## YSeH (P-6m2), +1% biaxial strain in the (0001) plane
mBJ+SOC results
CBM effective mass: 0.31 m0

## rock-salt scandium antimonide (Fm-3m)
PET-OMat-S (machine-learned potential) results
bulk modulus: 64 GPa
expt.: bulk modulus = 58 GPa

## Mn3SnN (R-3m), +1.5% biaxial strain in the (0001) plane, other dimensions held
LAK results
magnetic moment: 0.00 μ_B/atom
expt.: unstrained Mn3SnN (perovskite, Pm-3m): saturation moment per atom = 0.396 μB (ferromagnetic, per Mn atom)

## ordered Si0.625Ge0.375 (P-43m), +1.2% biaxial strain in the (111) plane
GLLB-SC results
CBM effective mass: 0.33 m0

## beta-Si3N4 (P63/m), -1.6% biaxial strain in the (10-10) plane
RPBE results
strain-induced change in total energy: 7.978 meV/atom
mean in-plane stress (negative in compression): -7.586 GPa

## Pt6GaPb (P4/mmm)
r2SCAN+rVV10 results
remark: doubtful: it includes the strain energy of another functional's geometry
E_f: -0.32 eV per atom

## VO2 (Pmc21), +1.5% biaxial strain in the (001) plane
revTPSS results
remark: not the ground state
average volume per atom: 10.9 Å^3/atom
expt.: unstrained VO2 (P21/c): volume = 9.79 Å³/atom (diffraction)

## WMoCo6 (P-6m2)
SCAN results
magnetic moment: 0.42 μ_B/atom

## LiCl (P63mc)
PBE results
mass density: 1.683 g/cm³
mean nearest-neighbor separation: 2.385 Å
cell parameter a: 3.924 Å
lattice parameter c: 6.276 Å
mean bond length between the Cl site and its 4 nearest neighbours: 2.387 Å
expt.: LiCl (Fm-3m): density = 2.07 g/cm³ (theoretical density); LiCl (P63mc): a = 3.852, c = 6.118 Å (film, 223 K, powder X-ray diffraction)

## Ni2Cu5 (C2/m), +3.6% biaxial strain in the (001) plane, other dimensions held
EAM (force field) results
strain-induced change in total energy: 25.39 meV/atom
mean in-plane stress (negative in compression): 8.732 GPa

## Ta2NbC3 (Immm)
PET-OMAD-S (machine-learned potential) results
average volume per atom: 11.0 Å^3/atom

## MgSn2GeO4 (Cm), at 0.5 GPa
rev-vdW-DF2 results
CBM effective mass: 2.52 m0

## NaSrP (P-62m)
PBEsol results
calculated energy band gap: 1.27 eV

## ordered Ta0.5Nb0.5C (P-6), -3% biaxial strain in the (10-10) plane
PET-OMAD-S (machine-learned potential) results
strain-induced change in total energy: 33.43 meV/atom
mean in-plane stress (negative in compression): -15.16 GPa

## Co (Fm-3m), started as fcc
MEAM (force field) results
average volume per atom: 11.1 Å^3/atom
expt.: volume = 11.17 Å³/atom (diffraction)

## WN (tungsten mononitride) (P63mc), +1.2% biaxial strain in the (10-10) plane
PET-OMat-S (machine-learned potential) results
strain-induced change in total energy: 5.749 meV/atom
mean in-plane stress (negative in compression): 6.469 GPa

## EuCo4C (P6/mmm)
PBE+U results
maximum atom-resolved spin moment: 6.720 μB

## CuAlO2 (copper aluminum oxide) (R3m)
PBEsol results
mass density: 4.625 g/cm³
mean nearest-neighbor separation: 1.822 Å
cell parameter a: 3.117 Å
lattice parameter c: 15.69 Å
mean bond length between the Al site and its 4 nearest neighbours: 1.828 Å
expt.: CuAlO2 (rhombohedral, R-3m): density = 5.104 g/cm³ (X-ray)

## CoNi (R-3m)
EAM (force field) results
average volume per atom: 11.0 Å^3/atom

## ordered Sn0.25Si0.75 (R3m), on the lattice of GeSi3
SevenNet-0 (machine-learned potential) results
remark: without LO-TO splitting
highest Γ-point phonon frequency: 471 cm⁻¹

## PtS2 (P-3m1)
PBE+D3(BJ) results
mass density: 8.315 g/cm³
mean nearest-neighbor separation: 2.392 Å
cell parameter a: 3.579 Å
lattice parameter c: 4.665 Å
smallest separation between any platinum atom and another atom: 2.392 Å
expt.: density = 7.85 g/cm³ (300 K), a = 3.543, c = 5.039 Å (diffraction)

## SbTlSe2 (R-3m)
PET-OMat-S (machine-learned potential) results
average volume per atom: 29.4 Å^3/atom
expt.: SbTlSe2 (Cmmm): volume = 28.21 Å³/atom (diffraction)

## IrSi2 (Fm-3m), +2.4% uniaxial strain along [001], other dimensions held
r2SCAN results
remark: without LO-TO splitting
highest Γ-point phonon frequency: 299 cm⁻¹

## FeNiB2 (Imma), +3% biaxial strain in the (001) plane
SevenNet-l3i5 (machine-learned potential) results
strain-induced change in total energy: 14.02 meV/atom
mean in-plane stress (negative in compression): 9.300 GPa

## SnC7 (P-43m)
PBEsol results
harmonic average of the effective mass of holes over crystal directions: 0.371 m0
G_H: 206.0 GPa
Hill Young's modulus E_H: 497.7 GPa
C11: 526.9 GPa
C12: 162.4 GPa

## SrCaAsBr (P4/mmm)
HSE06 results
calculated E_g (direct): 0.406 eV

## cuprite (cuprous oxide), +3% uniaxial strain along [110]
GW (G0W0@PBE) results
calculated energy band gap: 1.01 eV
expt.: unstrained Cu2O (Pn-3m): band gap = 2.2 eV (0 K)

## Mo2Ta2Se3Te5, sheet
r2SCAN results
DOS near E_F (about ±0.2 eV): 0.392 states/eV per atom

## BaMn2As2O8 (R-3)
r2SCAN results
magnetic moment: 0.00 μ_B/atom

## ordered K0.5Li0.5HSe (P-4m2)
RPBE+D3 results
CBM effective mass: 0.39 m0

## V2Ni2AgO8 (P21/c)
r2SCAN results
magnetic moment: 0.38 μ_B/atom

## GaAl2N3 (P3m1)
PET-MAD-S 1.6 (machine-learned potential) results
average volume per atom: 10.8 Å^3/atom